Simulation summary

ordered SnS0.5Te0.5 (No. 8) | PET-OMat-S (machine-learned potential) | mean atomic volume 29.1 Å³/atom
anyuiite (AuPb2) | RPBE | mean atomic volume 27.8 Å³/atom; vs observed: volume 25.13 Å³/atom (diffraction)
RuSe2 (Pa-3) | PET-MAD-S 1.6 (machine-learned potential) | mean atomic volume 18.0 Å³/atom; vs observed: volume 17.41 Å³/atom (diffraction)
CrMoSi2 (No. 4) | DFT-PBEsol | mean atomic volume 13.1 Å³/atom
Cu2Au7Zn3 (P-62m) | PET-OMAD-S (machine-learned potential) | mean atomic volume 15.5 Å³/atom
t-O2Zr | DFT-PBE | mean atomic volume 11.6 Å³/atom; vs observed: volume 11.13 Å³/atom (diffraction)
cubic SrTiO3 (Pm-3m) | SevenNet-0 (machine-learned potential) | mean atomic volume 12.3 Å³/atom; vs observed: volume 11.91 Å³/atom (diffraction)
Cd2MgSeTe2 (No. 156) | DFT-PBEsol | mean atomic volume 31.4 Å³/atom
Ge2MgO5 (No. 2) | DFT-PBE | mean atomic volume 10.7 Å³/atom
As4Nb3P4Ta (No. 8) | DFT-PBE | mean atomic volume 17.4 Å³/atom
GeSi5 (No. 156) | r2SCAN+rVV10 | mean atomic volume 20.4 Å³/atom
ordered InSb0.75As0.25 (No. 215) | DFT-PBE | mean atomic volume 35.1 Å³/atom
wurtzite Si0.5Ge0.5 | DFT-r2SCAN | mean atomic volume 21.3 Å³/atom
HfMoS4Se4W2 (No. 6) | GFN1-xTB (tight binding) (remark: doubtful: it relaxed to a cell whose proportions differ from the given one's by over 8%) | mean atomic volume 18.9 Å³/atom
SnSiGe2 (P-4m2) | DFT-PBE | mean atomic volume 25.6 Å³/atom
TiGeSi (F222) | DFT-PBEsol | mean atomic volume 14.6 Å³/atom
Ge3PbSi2 (No. 1) | DFT-PBEsol | mean atomic volume 24.3 Å³/atom
HfMoSi (No. 62) | DFT-PBE | mean atomic volume 16.7 Å³/atom
Zr (No. 63) | PET-OMAD-S (machine-learned potential) | mean atomic volume 22.5 Å³/atom; vs observed: Zr (Im-3m): volume 23.72 Å³/atom (diffraction)
LiC (Immm) | PET-OMAD-S (machine-learned potential) | mean atomic volume 11.4 Å³/atom; vs observed: volume 11.99 Å³/atom (diffraction)
PdPtS2 (No. 98) | r2SCAN+rVV10 | mean atomic volume 18.6 Å³/atom
β-AlNi | EAM (force field) | mean atomic volume 11.4 Å³/atom; vs observed: volume 11.96 Å³/atom (diffraction)
LaScTe3 (No. 156) | PET-MAD-S 1.6+D3(BJ) (machine-learned potential) | mean atomic volume 39.0 Å³/atom
AgW2 (No. 69) | EAM (force field) | mean atomic volume 16.8 Å³/atom
AgW (No. 221) | EAM (force field) | mean atomic volume 16.5 Å³/atom
β-InSe (P63/mmc) | r2SCAN+D3(BJ)-ATM | mean atomic volume 29.9 Å³/atom
AlGaIn3N2Sb3 (No. 8) | DFT-PBE | mean atomic volume 23.9 Å³/atom
IrO4Ti (No. 65) | DFT-PBE | mean atomic volume 10.9 Å³/atom
GeBiTe2 (R-3m) | PET-OMAD-S (machine-learned potential) | mean atomic volume 28.7 Å³/atom
SnSb2Te4 (R-3m) | rev-vdW-DF2 | mean atomic volume 32.6 Å³/atom; vs observed: volume 31.94 Å³/atom (diffraction)
AgLi3 (No. 221) | DFT-PBEsol | mean atomic volume 16.2 Å³/atom
cassiterite (O2Sn) | DFT-PBEsol | mean atomic volume 12.2 Å³/atom; vs observed: volume 11.91 Å³/atom (diffraction)